Calculated properties

Crystal	Space group	System	Functional	Result	experimental value
Ta2WV intermetallic	P4/mmm	-	DFT (PBEsol)	B_0 227 GPa	-
hcp Al	P63/mmc	+1.6% uniaxial strain along [0001]	HSE06 hybrid DFT	cell volume per atom 16.6 Å3/atom	unstrained Al (Fm-3m): volume = 16.60 Å³/atom (diffraction)
IrCoCuAl3	P4mm	-	HSE06 hybrid DFT	magnetic moment per atom 0.12 Bohr magnetons per atom	-
CBiO3	R-3m	-	HSE06+D3	calculated smallest direct gap 2.731 eV	-
ZrAuAg4 intermetallic	P6/mmm	-	r2SCAN meta-GGA	electronic DOS in a window of about ±0.2 eV centered on the Fermi energy 0.554 states/eV per atom	-
tetragonal scheelite BiVO4	I41/a	-1% uniaxial strain along [001]	r2SCAN+D3(BJ)	cell volume per atom 12.5 Å3/atom	unstrained BiVO4 (Pbcn): volume = 13.51 Å³/atom (diffraction)
NbRu2In	Fm-3m	-	TM	E_f -0.34 eV atom⁻¹	-
CrCo2Al intermetallic	Fm-3m	+2% biaxial strain in the (001) plane	DFT (PBEsol)	lowest zone-center optical phonon frequency (negative if imaginary) 223.0 cm^-1	-
LaMo2Si2C	P4/mmm	-	WC	electronic DOS in a window of about ±0.2 eV centered on the Fermi energy 0.500 states/eV per atom	-
rhodium aluminum sulfide (RhAl3S6)	R-3	+1.6% uniaxial strain along [0001]	DD-RSH-CAM	calculated smallest direct gap 2.296 eV	-
Be5Hf	P6/mmm	-	PET-OMAD-S (machine-learned potential)	B_0 118 GPa	-
ε-InSe	P-6m2	+1% uniaxial strain along [11-20]	DFT-LDA	cell volume per atom 28.0 Å3/atom	-